PdCr2Te6, two-dimensional (2D) nanosheet / r²SCAN+rVV10 (remark: doubtful: the moment doesn't fit the electron count, so bands are partly filled on this k-mesh) / largest spin moment on one atom: 3.080 μB
cubic BiAuCa(110) slab, d_slab = 14.5 Å / r²SCAN+SOC / work function: 3.46 eV
Al2ScSi2 [P-3m1] / SevenNet-l3i5 (machine-learned potential) / energy of formation: -0.32 eV per atom
Hf3Ti3Al2 [Pmmm], Ge substituting for Al, 1 in 8 / MVS / density of states within about 0.4 eV of the Fermi level: 1.002 states/eV per atom
alpha-neodymium metaborate / PBEsol / lattice constant a: 9.738 Å / lattice constant b: 8.033 Å / lattice constant c: 6.334 Å / density: 4.530 g/cm³ / mean distance to the nearest neighbour: 1.474 Å / β of the conventional cell: 126.2 ° [experiment: a = 9.832, b = 8.093, c = 6.377 Å (single crystal, single-crystal X-ray diffraction, on the paper's own axes)]
Y3PdCu2 [P4/mmm], (110) surface, 9.7 Å film / HSE06 / work function: 3.17 eV
AuTa2(010) slab [Fmmm], d_slab = 10.6 Å / r²SCAN+D3(BJ)-ATM+SOC / density of states within about 0.2 eV of the Fermi level: 0.808 states/eV per atom
AgHg2AlTe4 [I-42m] / BLYP / bulk modulus: 30 GPa
CdHg2ZnTe4 [P-4m2], neutral Te interstitial, 32-atom cell / HSE06 / largest shift of a host atom: 1.437 Å
BiZr(001) slab [P4/nmm], d_slab = 12.5 Å / LDA (remark: doubtful: it includes the strain energy of another functional's geometry) / surface energy: 0.40 J/m²
CoMg4(001) slab [C2/c], d_slab = 15.6 Å / PBEsol / calculated band gap: 0.00 eV
HgMnSe2(11-20) slab [R-3m], d_slab = 6.7 Å / HSE06 / density of states within about 0.2 eV of the Fermi level: 0.184 states/eV per atom / spin polarisation near the Fermi level: 77.85 % / largest spin moment on one atom: 3.988 μB
NiRuSc2 [Fm-3m] / rev-vdW-DF2 / density of states within about 0.2 eV of the Fermi level: 0.448 states/eV per atom / mean Fermi velocity: 4.232 10⁵ m/s
La2HfRh4Ge3 [P-4m2], neutral Hf-on-Rh antisite (site 2 of 3), 30-atom cell, from the pure elements / optB88-vdW (remark: doubtful: it includes the strain energy of another functional's geometry) / defect formation energy: 1.48 eV
MgAg2GeSe4 [I-4], (100) surface, 5.9 Å film / HSE06 (remark: doubtful: it includes the strain energy of another functional's geometry) / surface energy: 0.34 J/m²
MnCu2SiS4(100) slab [I-42m], d_slab = 13.2 Å / WC / largest spin moment on one atom: 3.996 μB
Fr2N2Br [C2/m] / PBEsol / volume: 35.3 Å³ per atom
CoAgCs2I2Cl4 [C2/m] / LDA (remark: doubtful: it includes the strain energy of another functional's geometry) / energy of formation: -1.19 eV per atom
Zn3YN3 [P6_3/mmc], Si_N defect (6-fold site), 16.7% Si doping / HSE06 (remark: doubtful) / net spin moment of the cell: 0.125 μB / largest spin moment on one atom: 0.063 μB
Pd3Rh(100) slab [I4/mmm], d_slab = 7.7 Å / r2SCAN (remark: doubtful: it includes the strain energy of another functional's geometry) / surface energy: 1.93 J/m²
BiSn3Ag4Ba2 [P-4m2], Sb_Sn defect (4-fold site), substituted fraction x = 1/12 / PBEsol / density of states within about 0.4 eV of the Fermi level: 0.446 states/eV per atom
Nb2TaCN2 [P3m1], Nb_Ta^{0} defect (site 2 of 2), vs. pure elements, 48 atoms/cell / r²SCAN-L (remark: doubtful: it includes the strain energy of another functional's geometry) / defect formation energy: -0.12 eV
Ti3HfC2Si2 [Pm], V_Ti^{0} defect (site 3 of 3), vs. pure elements, 32 atoms/cell / rev-vdW-DF2 (remark: doubtful: it includes the strain energy of another functional's geometry) / defect formation energy: 4.35 eV
Rh2SrB2 [Fddd], C_B defect, substituted fraction x = 1/12 / PBEsol / density of states within about 0.4 eV of the Fermi level: 0.259 states/eV per atom